Simulation summary

Within GFN1-xTB (tight binding), 3R-WS2 (space group R3m) is found to have a hole effective mass (harmonic mean over directions) of 0.601 m0. When WS2 (single-layer 2H, P63/mmc) is measured, the hole mass is 0.45 m_e (monolayer, doped, 85 K, ARPES).

Within r²SCAN+rVV10, SnHfO4 (space group P-421m) (-3% uniaxial strain along [110]) is found to have a hole effective mass (harmonic mean over directions) of 1.691 m0.